{"formula": "MgCoB4", "sg": "No. 65", "xc": "LDA", "volume [Å³ per atom]": 8.1}
{"formula": "YSbS3", "sg": "No. 62", "xc": "HSE06+D3", "volume [Å³ per atom]": 21.6}
{"formula": "Fe3Rh2TeSe12", "sg": "P21/m", "case": "no spin", "xc": "r²SCAN", "volume [Å³ per atom]": 19.5}
{"formula": "B6N", "sg": "No. 166", "xc": "r²SCAN", "volume [Å³ per atom]": 7.4}
{"formula": "1T-molybdenum(IV) telluride", "xc": "vdW-DF-cx", "volume [Å³ per atom]": 24.9, "observed": "MoTe2 (P63/mmc): volume = 24.96 Å³/atom (diffraction)"}
{"formula": "TaCoZn2", "sg": "No. 225", "xc": "r²SCAN", "volume [Å³ per atom]": 13.8}
{"formula": "GeSe (germanium(II) selenide)", "sg": "No. 12", "xc": "r2SCAN+rVV10", "volume [Å³ per atom]": 27.5, "observed": "GeSe (Pnma): volume = 22.57 Å³/atom (diffraction)"}
{"formula": "Zr6Re2Os", "sg": "No. 63", "xc": "r²SCAN", "volume [Å³ per atom]": 19.6}